First-principles data

r²SCAN+rVV10 gives Hf₂Sb₃Te (Cm) an E_f of -0.60 eV/atom. r²SCAN+rVV10 gives Fe₅Si₃ (P6₃/mcm) an E_f of -0.26 eV/atom. Experiment gives Fe5Si3 (P63/mcm) a formation enthalpy of -245 kJ/mol (298 K). HSEsol gives zinc-blende SnTe an E_f of 0.10 eV/atom. As measured, SnTe (NaCl structure (B1), Fm-3m) has a formation enthalpy of -61.2 kJ/mol, or -0.317 eV/atom (298 K). r²SCAN+rVV10 predicts that AlCdInTe₄ (I-4) has an E_f of -0.52 eV/atom. r2SCAN predicts that SrCoRuO5 (P21/c) has an E_f of -1.72 eV/atom. r2SCAN gives Cd₂Hg₂MgTe₅ (C2) an E_f of -0.51 eV/atom. r²SCAN+U predicts that brannerite-type O₆ThTi₂ has an E_f of -3.63 eV/atom. As measured, it has a formation enthalpy of -3097 kJ/mol (298 K, oxide melt drop solution calorimetry). r2SCAN predicts that Ni₈V (I4/mmm) has an E_f of -0.09 eV/atom.